{"compound": "orthorhombic Ga1 Ge2 Ni8", "space_group": "Immm", "method": "PBEsol", "B0 [GPa]": 193}
{"compound": "K2Te5", "space_group": "C2/m", "method": "LDA", "remark": "doubtful: it includes the strain energy of another functional's geometry", "heat of formation [eV atom⁻¹]": -0.49}
{"compound": "trigonal Hf2 S2 Se4 V1", "space_group": "P-3m1", "system": "uniaxial strain ∥ [0001]: +0.8%", "method": "r2SCAN+D3(BJ)", "calculated band gap [eV]": 0.00}
{"compound": "Cs2RbNbOF5", "space_group": "I4mm", "method": "rVV10", "remark": "doubtful: a missing or small moment may come from starting with too little spin, or none", "average DOS within approximately ±0.2 eV of the Fermi level [states/eV per atom]": 0.548}
{"compound": "TiCrMn2Rh12", "space_group": "I4/mmm", "method": "PBEsol", "average DOS within approximately ±0.4 eV of the Fermi level [states/eV per atom]": 1.010, "spin polarization near the Fermi level [%]": 25.81, "highest spin magnetic moment among all atomic sites [Bohr magnetons]": 2.914}
{"compound": "tetragonal Cr1 N4 Ta4 W3", "space_group": "I4mm", "system": "+1.5% (001) biaxial strain", "method": "HSE06", "average DOS within approximately ±0.4 eV of the Fermi level [states/eV per atom]": 0.240, "ΔE vs. the undeformed cell [meV per atom]": 11.80, "mean biaxial stress (tension positive) [GPa]": 10.30}
{"compound": "rhombohedral Co1 Pt1 Si2 W2", "space_group": "R-3m", "method": "HSE06", "heat of formation [eV atom⁻¹]": 0.43}
{"compound": "Nb2Re2S7Te", "space_group": "Pm", "system": "+1% uniaxial strain along [010]", "method": "r2SCAN+rVV10", "calculated Eg^dir [eV]": 1.216}
{"compound": "monoclinic Bi1 Cl6 Cr1", "space_group": "C2", "method": "MGGAC", "electron effective mass [m_e]": 2.43}
{"compound": "hexagonal Hf1 Ni7", "space_group": "P-6m2", "method": "PBEsol", "average DOS within approximately ±0.2 eV of the Fermi level [states/eV per atom]": 1.545, "highest spin magnetic moment among all atomic sites [Bohr magnetons]": 0.322}
{"compound": "tetragonal Cu1 Gd1 Mg2", "space_group": "I4/mmm", "system": "in the unit cell of Mg2GdAg", "method": "HSE06", "B0 [GPa]": 36}
{"compound": "Zr4C2AsO", "space_group": "R-3m", "method": "PBEsol", "average DOS within approximately ±0.2 eV of the Fermi level [states/eV per atom]": 0.407}
{"compound": "trigonal Hf3 S4 Se1 Te1", "space_group": "P3m1", "system": "+1.6% (0001) biaxial strain", "method": "LDA", "average DOS within approximately ±0.2 eV of the Fermi level [states/eV per atom]": 0.187}
{"compound": "tetragonal Ge1 La1 Ru2 Si1", "space_group": "I4mm", "method": "WC", "remark": "doubtful: it includes the strain energy of another functional's geometry", "heat of formation [eV atom⁻¹]": -0.79}
{"compound": "Mg2BeZn2Te5", "space_group": "I-4m2", "system": "-0.8% uniaxial strain along [110]", "method": "HSE06", "remark": "doubtful: the cell may not be fully relaxed", "a [angstrom]": 4.310, "lattice parameter c [angstrom]": 31.40, "mass per unit volume [g/cm3]": 4.707, "average nearest-neighbor distance [angstrom]": 2.643, "shortest bond length from Be to its first coordination sphere [angstrom]": 2.516, "first-shell Be bond distance (max.) [angstrom]": 2.516}
{"compound": "rhombohedral C5 Si1 Ti4", "space_group": "R3m", "method": "GFN1-xTB (tight binding)", "remark": "doubtful: it relaxed to a cell whose proportions differ from the given one's by over 8%; without LO-TO splitting", "highest phonon wavenumber at q = 0 (without LO–TO splitting) [cm^-1]": 1560}
{"compound": "triclinic C6H2B2Cl2O4", "space_group": "P-1", "system": "at p = 1 GPa", "method": "LDA", "V/N [A^3/atom]": 11.1, "lab value": "C6H2B2Cl2O4 (P-1) at ambient pressure: volume = 13.04 Å³/atom (100 K, diffraction)"}
{"compound": "monoclinic As1 Au1 Se2 Y4", "space_group": "P2/m", "system": "+1.6% strain along the [010] axis, no transverse cell relaxation", "method": "PBEsol", "average DOS within approximately ±0.2 eV of the Fermi level [states/eV per atom]": 0.528, "ΔE vs. the undeformed cell [meV per atom]": 2.359, "uniaxial normal stress (compression negative) [GPa]": 2.041}
{"compound": "orthorhombic Al2 La1 Y1", "space_group": "Amm2", "method": "LDA", "remark": "doubtful: it includes the strain energy of another functional's geometry", "total energy with respect to the P4/mmm structure [meV per atom]": 48.09}
{"compound": "SmFe2C2", "space_group": "I4/mmm", "method": "PBEsol", "average DOS within approximately ±0.2 eV of the Fermi level [states/eV per atom]": 1.922, "spin polarization near the Fermi level [%]": 70.56, "highest spin magnetic moment among all atomic sites [Bohr magnetons]": 5.494}
{"compound": "rhombohedral Pd1 Pt2 Sb2", "space_group": "R-3m", "system": "uniaxial strain ∥ [11-20]: -1%", "method": "SevenNet-0 (machine-learned potential)", "V/N [A^3/atom]": 20.5}
{"compound": "trigonal C2 Hf3 S2 Ti1", "space_group": "P-3m1", "system": "P-3m1 atomic arrangement with 20% mixed pairs", "method": "LDA", "remark": "doubtful: it includes the strain energy of another functional's geometry", "heat of formation [eV atom⁻¹]": -1.56}
{"compound": "hexagonal Ge1 Hf3 Si2 Ta3", "space_group": "P-62m", "method": "HSE06", "average DOS within approximately ±0.2 eV of the Fermi level [states/eV per atom]": 0.732}
{"compound": "tetragonal Al2 Mg1 Si1 Zn1", "space_group": "I4mm", "system": "+3% strain along the [110] axis, no transverse cell relaxation", "method": "vdW-DF2", "average DOS within approximately ±0.2 eV of the Fermi level [states/eV per atom]": 0.324}